DFT results

* manganese zinc sulfide Mn2ZnS3 (C2/m, no. 12), C2/m order: HSE03 (remark: not the ground state) maximum site-projected spin moment 4.486 μ_B
* barium strontium titanium oxide Ba2SrTi3O9 (Cmmm, no. 65), -0.8% uniaxial strain along [100]: GGA-PBEsol (remark: doubtful: the result may have an error that comes from the set-up or the analysis) conduction-band effective mass 0.57 m_e
* Al8BSi5 (R-3m, no. 166): GGA-PBE (remark: doubtful: it includes the strain energy of another functional's geometry) enthalpy of formation 0.26 eV per atom
* ScAlBN3 (P3m1, no. 156): r2SCAN+rVV10 enthalpy of formation -1.13 eV per atom
* InGa2Al2Sb5 (R3m), +2% biaxial strain in the (0001) plane, other dimensions held: GGA-PBE average nearest-neighbor distance ⟨dNN⟩ 2.731 angstrom, shortest center-to-vertex distance in the Al coordination polyhedron 2.705 angstrom, longest Al bond length in the first coordination shell 2.761 angstrom
* CuAl intermetallic (Pm-3m, no. 221): GGA-PBE density of states within about 0.2 eV of the Fermi energy 0.324 states/eV per atom, average Fermi velocity 8.886 10⁵ m/s
* alpha-LiBi, +1.6% uniaxial strain along [100]: LDA (VWN)+SOC calculated VBM–CBM gap 0.00 eV; vs experimental value: unstrained LiBi (P4/mmm): band gap 0 eV (a metal, no gap)
* palladium niobium sulfide PdNb2S6, ultrathin sheet, -1% biaxial strain in its plane: MACE-MPA-0 (machine-learned potential) strain energy per atom 2.646 meV per atom, average in-plane stress (tensile positive) -1.266 N/m